Calculated properties

compound, space group, case, observed, theory, result
Ruddlesden-Popper Ca3Ti2O7, -, -, "band gap = 3.94 eV (single crystal, 300 K, optical absorption)", HSE06, theoretical lowest direct band-gap energy E_dir 4.055 eV
rhombohedral MgGa2HfO6, R3, "+3% uniaxial strain along [0001], other dimensions held", -, r²SCAN, theoretical lowest direct band-gap energy E_dir 4.039 eV
ScGaAl2O6, P-3m1, -, -, PBE0, theoretical lowest direct band-gap energy E_dir 5.896 eV
hexagonal W2MoSe6, P-6m2, -, -, HSE06+D3, theoretical lowest direct band-gap energy E_dir 1.782 eV; direction-averaged hole mass mh (harmonic mean) 0.879 m_0
triclinic SrAsP2, P-1, on the lattice of BaAsP2, -, B1WC, theoretical lowest direct band-gap energy E_dir 1.732 eV
C20H17N3O3, P1, at 0.5 GPa, -, HSE06+D3(BJ), theoretical lowest direct band-gap energy E_dir 4.254 eV
ZnTe, Pnma, at 0.5 GPa, ZnTe (F-43m) at ambient pressure: band gap = 2.26 eV (298 K), HSE06, theoretical lowest direct band-gap energy E_dir 2.395 eV
tetragonal Cu2CrSe4, I-42m, +2% uniaxial strain along [001], -, HSE06, theoretical lowest direct band-gap energy E_dir 1.025 eV